Computed values

GW (G0W0@PBE) predicts that Zn<sub>4</sub>Cd<sub>2</sub>SOTe<sub>4</sub> [#5] has a calculated VBM–CBM gap of 0.84 eV.

DFT-PBEsol predicts that Al<sub>3</sub>Co<sub>4</sub>Si [#229] has a calculated VBM–CBM gap of 0.00 eV.

hybrid DFT (HSE06) gives cotunnite-type PbBr2 [Pnma] (at 6 GPa) a calculated VBM–CBM gap of 3.93 eV. In experiments on PbBr2 (Pnma) at ambient pressure, the band gap is 4.23 eV (from exciton spectrum).

hybrid DFT (HSE06) gives BeLi<sub>2</sub>GeSe<sub>4</sub> [#82] (same cell size and shape as Li<sub>2</sub>BeSiSe<sub>4</sub>) a calculated VBM–CBM gap of 2.81 eV.

HISS predicts that CuPtNd<sub>2</sub> [#38] has a calculated VBM–CBM gap of 0.00 eV.

B1WC gives ZrOHI [#166] (same cell size and shape as ThOHI) a calculated VBM–CBM gap of 3.48 eV.

HSE12 predicts that Pb<sub>2</sub>GeSSe<sub>5</sub> [#156] (same cell size and shape as Sn<sub>2</sub>GeSSe<sub>5</sub>) has a calculated VBM–CBM gap of 0.00 eV.

hybrid DFT (HSE06) gives HfNa<sub>2</sub>Cl<sub>4</sub>Br<sub>2</sub> [#87] a calculated VBM–CBM gap of 4.87 eV.

optB88-vdW gives c-BP a calculated VBM–CBM gap of 1.45 eV. Experiment gives it a band gap of 2.0 eV (300 K).

hybrid DFT (HSE06) predicts that In<sub>5</sub>P<sub>4</sub>Sb [#119] (under biaxial strain of -3% in the (001) plane) has a calculated VBM–CBM gap of 0.68 eV.

HSE06+D3 predicts that Hf2S4BrCl3 [P1] has a calculated VBM–CBM gap of 2.62 eV.

r²SCAN+rVV10 predicts that MnBaSO [#11] (under biaxial strain of -1% in the (010) plane) has a calculated VBM–CBM gap of 1.89 eV.